(0 0 1)-oriented β-thorium diarsenide surface; DFT (r2SCAN); work function: 5.19 eV
YInF₆ (space group Pmn2₁); r2SCAN+rVV10; density-of-states mass of the electrons: 0.62 mₑ; electron mass in the lightest direction: 0.54 mₑ; electron mass in the heaviest direction: 0.71 mₑ; electrons' distance to the next band at their edge: 2.47 eV; density-of-states mass of the holes: 22.48 mₑ; hole mass in the lightest direction: 3.16 mₑ
(0 1 0)-oriented Th₃Rh surface (space group Pnma); DFT (r2SCAN); work function: 2.74 eV
La3Ni4 (space group R-3m); DFT (PBE); density: 6.57 g/cm³; energy above competing phases: 22 meV/atom; cohesive energy: 4.84 eV/atom; states at Fermi level: 1.06 per eV per atom
TiPdGe (space group Pnma); DFT (r2SCAN); volume: 15.5 Å³ per atom; vs expt.: TiPdGe (P-62m): volume = 15.52 Å³/atom (293 K, diffraction)
Pr2FeCoSi6 (space group Cm), (31-2) surface, no spin; DFT (r2SCAN); surface energy: 1.37 J/m²
BaPd₂Si (space group Pnma); DFT (PBEsol); magnetic moment: 0.00 μB per atom
GaAs, doped with 10^20.6 cm⁻³ Be, grown at 900 °C with anion share 0.65; VASP (PBEsol with hybrid band edges); log10 of the holes per cm³: 20.27; acceptor level: 0.0202 eV; log10 of the compensating charge per cm³: 19.89; supersaturation: 0.0231 eV
BaPuN₂ (space group R3̄m); DFT (r2SCAN) (remark: the magnetic order is undecided); magnetic moment: 1.00 μB per atom
Rb₆Na₂Nb₂O₉ (space group P1̄); DFT (LDA); volume: 18.5 Å³ per atom
Sr-doped Ga₃₂In₄N₃₆; VASP (HSE06 on PBE+U geometries); level above the valence edge: 0.9869 eV; barrier to hole capture: 0.171 eV; log10 of the hole capture coefficient: -7.92 cm³/s; radiative electron capture coefficient: 0.0610 10⁻¹³ cm³/s
GaP doped to 10^15.3 cm⁻³ with beryllium, grown at 600 °C in 10^−1 bar of hydrogen with the anion chemical potential a fraction 0.57 of the way from the anion-poor to the anion-rich limit, and subsequently annealed at 550 °C; HSE (33% exact exchange) defect energies in mass action; log10 of the holes per cm³: 15.30
KIr₂Si₂ (space group I4/mmm); DFT (r2SCAN); magnetic moment: 0.00 μB per atom
Pd(100) strained by −2% and exposed to Cu at a flux of 0.001 ML/s at 290 K; VASP (PBE); terrace barrier: 0.631 eV; descent barrier: 0.490 eV; log10 of the islands per cm²: 12.78; seed left bare at 1 ML: 1.25 %; atoms swapped into the seed: 0.0 %
ZrAsTe (space group Immm); r2SCAN+rVV10; density: 6.85 g/cm³; cohesive energy: 4.89 eV/atom; states at Fermi level: 0.113 per eV per atom
Pb₃Cu₂Si₂S₈ (space group C2); hybrid DFT (HSE06); calculated band gap: 2.11 eV